First-principles data

With DFT-PBEsol, we obtain for the (110) surface of AuIn4 in Ccce (11.4 Å film) (remark: doubtful: it includes the strain energy of another functional's geometry) a γ_surf of 0.66 J/m^2.

With SevenNet-l3i5 (machine-learned potential), we obtain for ZnSiN2 in R3m (remark: without LO-TO splitting) an ω_max(Γ) of 1022 cm-1.

With DFT-PBEsol, we obtain for the (0 0 1) facet of A15 Ta (8.5 Å film) an average DOS within approximately ±0.2 eV of the Fermi level of 1.466 states/eV per atom.

Calculations on a neutral P vacancy (V_P) (next to 3 Al and 1 Ga) in ordered Ga0.5Al0.5P in P3m1 (36-atom cell) with DFT-PBEsol (remark: doubtful) yield a total spin magnetic moment of the cell of 0.250 μB and a highest spin magnetic moment among all atomic sites of 0.029 μB.

Calculations on a neutral Te-on-Sb antisite (Te_Sb) (site 3 of 6) in Sb2STe2 in P1 (30-atom cell, from the pure elements) with r²SCAN+D3(BJ) (remark: doubtful: it includes the strain energy of another functional's geometry) yield a defect formation enthalpy ΔHf of 1.07 eV.

Calculations on a Bi atom occupying a Sn lattice site (Bi_Sn) in TiSnSe4 in P3m1 (1 in 4) with DFT (LDA) (remark: doubtful: it includes the strain energy of another functional's geometry) yield a substitutional energy of 1.08 eV.

With vdW-DF-cx, we obtain for a 2D form of 2H-TaS2 (2 layers) a calculated band-gap energy of 0.00 eV.

With SevenNet-l3i5 (machine-learned potential), we obtain for tetragonal WSi2 in I4/mmm a volume per atom of 13.7 Å3/atom. Experimentally, it has a volume of 13.48 Å³/atom (diffraction).

Calculations on the (11-20) facet of ordered Ga0.75Al0.25As in P3m1 (10.0 Å film) with DFT-PBEsol yield a mean distance to the closest neighbouring atom of 2.442 Å, a geometric slab thickness excluding atomic radii of 8.441 Å and a minimum interatomic distance of 2.407 Å.

With optB88-vdW, we obtain for the (1 0 0) facet of ordered Ta0.5Nb0.5As0.5P0.5 in Imm2 (8.4 Å film) (remark: doubtful: it includes the strain energy of another functional's geometry) a γ_surf of 2.52 J/m^2.

Calculations on a sheet of NbMoReS6 in Cm (2 layers) with r²SCAN+D3(BJ)-ATM yield a me* of 0.67 m_0.

Calculations on a Ru atom occupying a Co lattice site (Ru_Co) in CoCuBC in Amm2 (1 in 8) with DFT-PBEsol yield an average DOS within approximately ±0.4 eV of the Fermi level of 0.543 states/eV per atom.

Calculations on a 2D form of SrBi2O4 in C2/m (1 layer) with PET-OMAD-S+D3(BJ) (machine-learned potential) yield a cleavage energy Ecl of 0.69 J/m^2.

With DFT-PBE, we obtain for the (0 1 0) facet of PtNiGe2 in P2_1/c (14.8 Å film) an average DOS within approximately ±0.2 eV of the Fermi level of 0.390 states/eV per atom.

With DFT-PBEsol, we obtain for the (0 1 0) facet of KHS in P2_1/m (7.3 Å film) an electron affinity (EA) of 1.74 eV.

Calculations on Ga substituting for Si (site 2 of 4) in NbSiC2 in P3m1 (25% Ga) with DFT-PBEsol (remark: doubtful: the average over energy may be far from the value at the Fermi level itself, and can even change the other way) yield an average DOS within approximately ±0.4 eV of the Fermi level of 0.240 states/eV per atom.

With optB88-vdW, we obtain for the (0 0 1) facet of MnP-type PtSi (6.0 Å film) an average DOS within approximately ±0.2 eV of the Fermi level of 0.535 states/eV per atom.

Calculations on a B atom occupying a C lattice site (B_C) in ScTaC2 in R-3m (1 in 14) with DFT-r2SCAN yield a substitutional energy of 1.38 eV.

Calculations on the (0 0 1) facet of LaMnSi2 in Cmcm (4.0 Å film) with DFT-r2SCAN (remark: doubtful: it includes the strain energy of another functional's geometry) yield a γ_surf of 1.24 J/m^2.

With DFT-PBE, we obtain for the (0 0 1) facet of FeB-type TiSi (12.5 Å film) a mean distance to the closest neighbouring atom of 2.474 Å, a geometric slab thickness excluding atomic radii of 11.71 Å and a minimum interatomic distance of 2.388 Å.

With MACE-MPA-0 (machine-learned potential), we obtain for a neutral Ti-on-Mo antisite in TiMoN2 in P63/mmc (32-atom cell, from the pure elements) a defect formation enthalpy ΔHf of -2.22 eV.

With DFT-r2SCAN, we obtain for a neutral Al vacancy (V_Al) in Ti2AlC MAX phase (32-atom cell) an average outward relaxation of the first-neighbor shell around the defect of 0.010 Å and a largest displacement of a host atom of 0.033 Å.

Calculations on PdNi4 in R-3m with MEAM (force field) yield a lowest optical-branch frequency at the BZ center (negative for an imaginary mode) of 76.47 cm-1.

With optB86b-vdW, we obtain for a sheet of YCBr in C2/m (2 layers) a calculated band-gap energy of 0.00 eV. Measurements on bulk YCBr (C2/m) find a band gap of 0 eV (a metal, no gap).

Calculations on the (1 1 0) facet of PtGa4 in Ccce (5.0 Å film) with rev-vdW-DF2 (remark: doubtful) yield an average DOS within approximately ±0.2 eV of the Fermi level of 0.386 states/eV per atom.

With DFT (LDA), we obtain for the (11-20) facet of PbSnSeTe in R3m (6.7 Å film) a VBM depth below vacuum of 4.69 eV.

With DFT (LDA), we obtain for the (11-20) facet of GeSi3C3Sn in P3m1 (6.7 Å film) a γ_surf of 1.15 J/m^2.

With SevenNet-l3i5 (machine-learned potential), we obtain for the (100) surface of α-MgH2 in P42/mnm (6.7 Å film) a γ_surf of 0.49 J/m^2.

Calculations on the (0 1 0) facet of Ga2AlAs3 in Imm2 (6.1 Å film) with DFT-PBE yield a mean distance to the closest neighbouring atom of 2.482 Å, a geometric slab thickness excluding atomic radii of 4.515 Å and a minimum interatomic distance of 2.469 Å.

With TPSS, we obtain for the (001) surface of Si in C2/m (20.4 Å film, hydrogen-capped) an electron affinity (EA) of 4.05 eV.

With DFT-r2SCAN, we obtain for the (1 1 0) facet of TiVGe2Si2 in F222 (4.2 Å film) (remark: doubtful: it includes the strain energy of another functional's geometry) a γ_surf of 1.33 J/m^2.

With DFT-r2SCAN, we obtain for Co substituting for Fe in NaFeO2 in C2/m (1 in 8) a highest spin magnetic moment among all atomic sites of 4.032 μB.